Simulation summary

At the DFT (r2SCAN) level, MoFe4Au (F-43m) (+2% biaxial strain in the (001) plane) (remark: doubtful) shows a volume per atom of 13.4 Å^3/atom. At the SevenNet-0 (machine-learned potential) level, CsNa2P (R3m) shows a formation energy per atom of -0.27 eV per atom. According to PET-MAD-S 1.6 (machine-learned potential), Sc3Al2N5 (#119) has a bulk modulus B0 of 162 GPa. At the DFT-PBEsol level, Hg5Se4Te (#71) (remark: doubtful) shows an electronic density of states near the Fermi level (within about 0.2 eV) of 0.496 states/eV per atom. According to MACE-MPA-0 (machine-learned potential), SrTaNiAs2 (#119) (remark: without LO-TO splitting) has a highest optical phonon frequency at Γ of 203 cm⁻¹. At the DFT (r2SCAN) level, NiPtAg4Cu10 (Pm) (+1.5% uniaxial strain along [001]) shows an electronic density of states near the Fermi level (within about 0.4 eV) of 0.372 states/eV per atom, an energy difference ΔE with respect to the unstrained lattice of 1.545 meV atom⁻¹ and a stress along the uniaxial loading direction (positive for tension) of 2.604 GPa. According to PET-OMat-S (machine-learned potential), TiAlO3 (#62) (+1.5% biaxial strain in the (001) plane) has a volume per atom of 9.5 Å^3/atom. According to r2SCANh, GdAuOSe (P4/nmm) has a calculated Eg of 1.33 eV. At the BLYP level, SrAu2GaAl (#119) shows an electronic density of states near the Fermi level (within about 0.2 eV) of 0.491 states/eV per atom. According to hybrid DFT (HSE06), Ga2Se2Te (#109) (-0.5% biaxial strain in the (100) plane) (remark: doubtful) has an electron effective mass m* of 0.39 m₀. According to LAK, fluorite-type tin dioxide has a volume per atom of 11.0 Å^3/atom. As measured, SnO2 (P42/mnm) has a volume of 11.92 Å³/atom (diffraction). According to TASK, Cd2Mg6S5Te3 (#156) (+0.5% biaxial strain in the (0001) plane) has a calculated smallest valence-to-conduction band gap at the same k-point of 1.890 eV. According to DFT-PBEsol, FePd6Ni (#123) has a calculated Eg of 0.00 eV. According to WC, half-Heusler TiPtGe (+2.4% biaxial strain in the (110) plane) has an orientationally averaged effective hole mass (harmonic average) of 0.620 m₀, an energy difference ΔE with respect to the unstrained lattice of 15.14 meV atom⁻¹ and a mean in-plane stress σ∥ (positive = tensile) of 5.915 GPa. According to rVV10, V2MoTe6 (C2/m) (+1.5% uniaxial strain along [100], other dimensions held) has an energy difference ΔE with respect to the unstrained lattice of 0.806 meV atom⁻¹ and a stress along the uniaxial loading direction (positive for tension) of 0.644 GPa. At the DFT (r2SCAN) level, TiTa2MoO6 (#146) shows a reflectivity at 589 nm of 41.43 %, an index of refraction at 589 nm of 3.132, an imaginary part of the refractive index at 589 nm of 2.077, an index of refraction at 193 nm of 2.049 and an imaginary part of the refractive index at 193 nm of 0.786.